Compound & Symmetry & Functional & Volume per atom [Å³ per atom] & lab value \\
\hline
NaGaP & No. 12 & r2SCAN & 21 & - \\
cubic pyrochlore calcium pyrotantalate & - & r2SCAN & 13 & volume = 12.67 Å³/atom (diffraction) \\
Ba$_2$MgP$_2$ & No. 36 & r2SCAN+rVV10 & 30 & - \\
BaAu$_3$Sb & No. 129 & r2SCAN & 26 & - \\
Ti$_4$CuBi$_2$ & No. 140 & r2SCAN & 20 & - \\
calcium azide & No. 70 & r2SCAN & 13 & - \\
Pd$_2$Au$_3$ & No. 63 & r2SCAN & 16 & - \\
CrZrSe4 & P3m1 & r2SCAN+rVV10 & 24 & - \\
NaZnP & No. 129 & LAK & 19 & - \\
Th$_3$Mg$_2$Zn$_9$ & No. 71 & r2SCAN & 19 & - \\
LaAl & Cmcm & r2SCAN & 27 & - \\
Ba$_3$Al$_2$Ge$_2$ & No. 71 & r2SCAN & 32 & - \\
La$_2$Co$_2$Ag & No. 127 & r2SCAN & 22 & - \\
Pr$_2$RhB$_{10}$ & No. 55 & r2SCAN & 11 & - \\
Ru$_4$Ir$_5$ & No. 139 & r2SCAN & 14 & - \\
K2LiVO4 & C2/m & r2SCAN & 15 & volume = 15.24 Å³/atom (diffraction) \\
InV2O6 & C2/m & r2SCAN & 11 & - \\
Ag$_2$CdSnTe$_4$ & No. 121 & r2SCAN+rVV10 & 33 & - \\
AgCuZnSnTe$_4$ & No. 82 & r2SCAN & 31 & - \\
Ti$_3$TaAl$_2$C$_2$ & No. 156 & r2SCAN & 14 & - \\
ditungsten boride & No. 140 & r2SCAN & 12 & volume = 12.26 Å³/atom (diffraction) \\
Sr$_3$As$_4$ & No. 43 & r2SCAN & 29 & volume = 28.30 Å³/atom (diffraction) \\
NiFeO(PO4) & Pnma & r2SCAN & 11 & volume = 10.75 Å³/atom (diffraction) \\
Cs$_2$HfS$_3$ & No. 63 & r2SCAN & 34 & - \\
Ti$_4$CrCuGe$_5$ & No. 23 & r2SCAN & 15 & - \\
HfNi$_2$B$_2$ & No. 139 & r2SCAN & 10 & - \\
awaruite (FeNi$_3$) & - & r2SCAN & 11 & volume = 11.14 Å³/atom (diffraction) \\
rosiaite-type strontium metaantimonate & - & r2SCAN & 15 & volume = 14.35 Å³/atom (294 K, diffraction) \\
LaMn$_6$Ge$_6$ & No. 191 & r2SCAN & 15 & - \\
CaMg$_2$As$_2$ & No. 164 & HSE06 & 23 & volume = 23.26 Å³/atom (diffraction) \\
BaSbAs$_2$ & No. 12 & optB86b-vdW & 29 & - \\
Ca$_2$Si$_5$N$_8$ & No. 9 & r2SCAN+rVV10 & 12 & - \\